Simulation summary

[r²SCAN] La2ScAlSe6 (Fm-3m): mean electron mass = 0.61 electron masses
[PBEsol] InAl3N2P2 (P3m1): volume = 16.5 Å³ per atom
[PBEsol] Cs3NbO8 (I-42m) (remark: without LO-TO splitting): top optical phonon = 909 cm⁻¹ [expt.: highest zone-centre phonon = 835 cm⁻¹ (powder, room-temperature Raman)]
[PBEsol+U] CaNbVO6 (P-1), P-1 order with 67% unlike pairs (remark: doubtful: it includes the strain energy of another functional's geometry): energy relative to the Cm order = -4.583 meV/atom
[PBEsol] Ru2Ir9Co (P4/mmm), +1% biaxial strain in the (100) plane: density of states within about 0.4 eV of the Fermi level = 1.016 states/eV per atom, spin polarisation near the Fermi level = -1.19 %, energy relative to the unstrained cell = 5.392 meV/atom, mean in-plane stress, positive in tension = 6.307 GPa
[PBEsol] La2NOCl (P3m1): energy of formation = -2.54 eV per atom
[r²SCAN] CdHg2ZnTe4 (R3m): volume = 33.7 Å³ per atom
[WC] Zr2VFe3 (R-3m), spins up-up-down: net moment = 0.00 μB per atom
[HSE06] FeCo3Au3 (Cm), +1.5% uniaxial strain along [100] (remark: doubtful: the cells may be in different spin or electronic states, so their differences needn't come from the stated change): net moment = 1.35 μB per atom
[TASK] Pt4Cu2Se3S3 (P3m1): density of states within about 0.4 eV of the Fermi level = 0.252 states/eV per atom
[MACE-MPA-0 (machine-learned potential)] HfTi2NiSi4 (Pm): volume = 14.6 Å³ per atom
[PBEsol] TaCoPt2Al4 (P4/mmm): density = 10.77 g/cm³, mean distance to the nearest neighbour = 2.663 Å, lattice constant a = 4.031 Å, lattice constant c = 7.004 Å, mean distance from the Pt site to its 12 nearest neighbours = 2.720 Å
[PET-MAD-S 1.6 (machine-learned potential)] MgCd2Hg2Se5 (I-4m2): volume = 28.7 Å³ per atom
[HSE06] Hf2Al (I4/mmm): bulk modulus = 118 GPa
[r²SCAN] ZnBi2O6 (C2/m): mean distance from the Bi site to its 4 nearest neighbours = 2.074 Å
[HSE12s] Sc2ZrIn (P4/mmm): computed band gap = 0.00 eV
[PET-OMat-S (machine-learned potential)] CeRuFe (Imma): bulk modulus = 111 GPa
[r²SCAN] Pt3Ni3Cd2 (Pmmm): density of states within about 0.2 eV of the Fermi level = 0.643 states/eV per atom, spin polarisation near the Fermi level = -47.40 %, shear modulus (Hill average) = 63.09 GPa, Young's modulus (Hill average) = 169.6 GPa, largest spin moment on one atom = 0.779 μB, Poisson's ratio (Hill average) = 0.344
[rSCAN] AgScInAl (Pmmm), +0.75% uniaxial strain along [010]: density of states within about 0.2 eV of the Fermi level = 0.500 states/eV per atom, mean Fermi velocity = 6.440 10⁵ m/s
[HSE06] Ni4Sn (R-3m): density of states within about 0.2 eV of the Fermi level = 0.362 states/eV per atom, spin polarisation near the Fermi level = -22.56 %, largest spin moment on one atom = 1.183 μB
[r²SCAN] Sr6Ca6SnSi5 (P-6), -0.75% biaxial strain in the (0001) plane: strain normal to the (0001) plane = 0.411 %
[r²SCAN] ReSTe (F-43m), +2% biaxial strain in the (111) plane: volume = 22.3 Å³ per atom [expt.: unstrained ReSTe (F-43m): volume = 21.11 Å³/atom (296 K, diffraction)]
[r²SCAN] HfTiRh6In4 (Amm2), -1% biaxial strain in the (001) plane: density of states within about 0.4 eV of the Fermi level = 0.474 states/eV per atom, energy relative to the unstrained cell = 2.727 meV/atom, mean in-plane stress, positive in tension = -2.532 GPa
[HSE06] MnFe5CoGe (P2/m), +3% biaxial strain in the (100) plane: net moment = 2.53 μB per atom